cubic CoFe2O4 (cobalt ferrite) [Fd-3m] (under biaxial strain of +1% in the (001) plane) was studied in rigid-ion Morse (force field), where its atomic volume equals 10.4 Å³/atom. Within DFT-PBE, monoclinic Ti7NiSi8 [Cm] (at 8 GPa) is found to have an atomic volume of 14.0 Å³/atom. Within GW (G₀W₀@PBE), half-Heusler ZrCoBi ([110] axis strained uniaxially by +0.75%) is found to have a theoretical min. direct gap of 1.791 eV. β-SnSe [Cmcm] was studied in HSE06@PBE, where its theoretical min. direct gap equals 0.632 eV. Experiment gives SnSe (orthorhombic, Pnma) a smallest direct gap of 1.2 eV (300 K). Within DFT-PBEsol, chalcopyrite In0.5Ga0.5P (under biaxial strain of -3% in the (001) plane) is found to have an atomic volume of 21.9 Å³/atom. Within DFT-PBEsol, orthorhombic Nb2O5 (niobia) [Pmmn] is found to have an electron effective mass m* of 0.61 m_0. Experimentally, Nb2O5 (phase not stated) has an electron mass of 3 m_e (density-of-states). Pb2TiTaO6 [P4/mmm] (-1% uniaxial strain along [100]) was studied in TPSS, where its DOS within ~0.2 eV of E_F equals 0.286 states/eV per atom and its spin polarization P close to the Fermi level equals 24.70 %. SnMgO2 [P4/nmm] was studied in rev-vdW-DF2, where its atomic volume equals 13.8 Å³/atom. Within DFT-PBE, tetragonal In5AlP6 [P-4m2] ([001] axis strained uniaxially by -1.2%) is found to have a hole effective mass m_h* harmonically averaged over directions of 0.158 m_0, a strain energy per atom of 0.655 meV atom⁻¹ and a uniaxial tensile stress (negative in compression) of -0.673 GPa. Within DFT (LDA), orthorhombic ordered Sn0.5Si0.5 [Pmma] is found to have a bulk elastic modulus of 65 GPa. Within DFT-PBEsol, orthorhombic MoW2S9 [Cmmm] is found to have a DOS within ~0.4 eV of E_F of 0.584 states/eV per atom, a Hill shear modulus of 40.05 GPa and a Hill Young's modulus E_H of 102.1 GPa. wurtzite ZnSe [P63mc] was studied in PBE+D3(BJ), where its atomic volume equals 22.9 Å³/atom. Experimentally, ZnSe (P63mc) has a volume of 22.39 Å³/atom (diffraction). trigonal GeSi2 [P-3m1] (under biaxial strain of -1% in the (0001) plane) was studied in DFT (r2SCAN), where its electron effective mass m* equals 0.27 m_0. monoclinic ordered Cs0.5Rb1.5Se3 [Cm] (under biaxial strain of -4.5% in the (001) plane) was studied in MACE-MPA-0 (machine-learned potential) (remark: doubtful: it relaxed to a cell whose proportions differ from the given one's by over 8%), where its atomic volume equals 36.5 Å³/atom. ScGe2SbTe5 [P3m1] (-3% biaxial strain in the (0001) plane) was studied in rev-vdW-DF2, where its theoretical band-gap energy equals 0.20 eV. Within DFT-PBE, Si2CGe [R3m] is found to have an E_form of 0.36 eV per atom.